DFT results

HfSeH2 in R3m, -2.25% biaxial strain in the (0001) plane, other dimensions held
functional: MACE-MPA-0 (machine-learned potential)
remark: without LO-TO splitting
highest zone-center phonon frequency: 1295 cm⁻¹

ordered Si0.5Ge0.5 in Amm2
functional: DFT-r2SCAN
remark: without LO-TO splitting
highest zone-center phonon frequency: 477 cm⁻¹
lab value: Si0.5Ge0.5 (diamond-type random alloy, Fd-3m): highest zone-centre phonon = 490 cm⁻¹ (film, 300 K, Raman scattering)

Bi2S2Se in R-3m, +0.8% uniaxial strain along [1-100]
functional: HSE06+D3(BJ)
remark: without LO-TO splitting
highest zone-center phonon frequency: 272 cm⁻¹

ordered Sr0.5Ca0.5N2 in C2, +2% uniaxial strain along [010]
functional: DFT-PBEsol
remark: without LO-TO splitting
highest zone-center phonon frequency: 1588 cm⁻¹

chromium silicon tritelluride in R-3, +0.8% uniaxial strain along [1-100]
functional: rVV10
remark: without LO-TO splitting
highest zone-center phonon frequency: 483 cm⁻¹
lab value: CrSiTe3 (R-3): highest zone-centre phonon = 518 cm⁻¹ (at a low temperature, by Raman spectroscopy, on a single crystal)

Mo3Ni in Pm-3n
functional: EAM (force field)
remark: without LO-TO splitting
highest zone-center phonon frequency: 357 cm⁻¹

thortveitite (Sc2Si2O7) in C2/m, +1% uniaxial strain along [001]
functional: DFT-PBEsol
remark: without LO-TO splitting
highest zone-center phonon frequency: 1126 cm⁻¹

Al6AsInP6 in R3m
functional: revPBE0
remark: without LO-TO splitting
highest zone-center phonon frequency: 487 cm⁻¹

BaSrLa4Ca2O10 in I422
functional: DFT-r2SCAN
remark: without LO-TO splitting
highest zone-center phonon frequency: 616 cm⁻¹

ordered In0.5Ga0.5P0.25As0.75 in P3m1, at 4 GPa
functional: DFT-PBEsol
remark: without LO-TO splitting
highest zone-center phonon frequency: 340 cm⁻¹

Sc2Pd2Zn in Immm
functional: MACE-MPA-0 (machine-learned potential)
remark: without LO-TO splitting
highest zone-center phonon frequency: 220 cm⁻¹

ordered NaVBr2.5Cl0.5 in Amm2
functional: DFT-PBEsol
remark: not the ground state; without LO-TO splitting
highest zone-center phonon frequency: 306 cm⁻¹

GeSi10C in P3m1, -0.75% biaxial strain in the (11-20) plane
functional: DFT-r2SCAN
remark: without LO-TO splitting
highest zone-center phonon frequency: 746 cm⁻¹

IrLiTe2 in P-3m1
functional: PET-OMAD-S (machine-learned potential)
remark: without LO-TO splitting
highest zone-center phonon frequency: 331 cm⁻¹

Cu5Mg in Cmmm
functional: DFT-PBEsol
remark: without LO-TO splitting
highest zone-center phonon frequency: 316 cm⁻¹

RbCuSe in I4/mmm
functional: r²SCAN+D3(BJ)-ATM
remark: without LO-TO splitting
highest zone-center phonon frequency: 331 cm⁻¹

As2BaO11Ta2 in R-3m, +2.4% biaxial strain in the (11-20) plane
functional: DFT-r2SCAN
remark: without LO-TO splitting
highest zone-center phonon frequency: 1048 cm⁻¹

CaCsP in P4/nmm, at 8 GPa
functional: DFT-r2SCAN
remark: without LO-TO splitting
highest zone-center phonon frequency: 315 cm⁻¹

tricopper nitride in Pm-3m, +1.5% uniaxial strain along [111]
functional: MACE-MPA-0 (machine-learned potential)
remark: without LO-TO splitting
highest zone-center phonon frequency: 594 cm⁻¹
lab value: Cu3N (cubic anti-ReO3, Pm-3m): highest zone-centre phonon = 629.1 cm⁻¹ (film, FTIR reflectivity and transmissivity)

S2Sb3 in I4/mmm
functional: rVV10
remark: without LO-TO splitting
highest zone-center phonon frequency: 207 cm⁻¹

alpha-PtTi, +4.5% uniaxial strain along [001]
functional: MEAM (force field)
remark: without LO-TO splitting
highest zone-center phonon frequency: 311 cm⁻¹

ordered ScTe0.5S0.5 in P63/mmc
functional: DFT (LDA)
remark: without LO-TO splitting
highest zone-center phonon frequency: 371 cm⁻¹

AsTe3 in P4/mmm
functional: PET-MAD-S 1.6 (machine-learned potential)
remark: without LO-TO splitting
highest zone-center phonon frequency: 158 cm⁻¹

thorium oxide difluoride in Pmmn
functional: SevenNet-0+D3(BJ) (machine-learned potential)
remark: without LO-TO splitting
highest zone-center phonon frequency: 535 cm⁻¹

GeSi3Ti3W in Pm
functional: PET-OMat-S (machine-learned potential)
remark: without LO-TO splitting
highest zone-center phonon frequency: 408 cm⁻¹

Ag2AuF6Na3 in C2/m, +0.8% biaxial strain in the (001) plane
functional: DFT-PBEsol
remark: without LO-TO splitting
highest zone-center phonon frequency: 518 cm⁻¹

ordered Cs0.5Rb0.5CdP in P4mm
functional: rev-vdW-DF2
remark: without LO-TO splitting
highest zone-center phonon frequency: 236 cm⁻¹

F6FeLa in Fm-3m, +1.6% biaxial strain in the (110) plane
functional: DFT-r2SCAN
remark: without LO-TO splitting
highest zone-center phonon frequency: 593 cm⁻¹

SiTiZr in I4/mmm
functional: DFT-PBEsol
remark: without LO-TO splitting
highest zone-center phonon frequency: 345 cm⁻¹

NaSnCl3 in Cmc21, on the lattice of NaSnBr3
functional: rVV10
remark: without LO-TO splitting
highest zone-center phonon frequency: 224 cm⁻¹

Nb6Ga2C in P4/mmm
functional: MACE-MPA-0 (machine-learned potential)
remark: without LO-TO splitting
highest zone-center phonon frequency: 472 cm⁻¹

CdInAsS in R3m
functional: DFT (LDA)
remark: without LO-TO splitting
highest zone-center phonon frequency: 281 cm⁻¹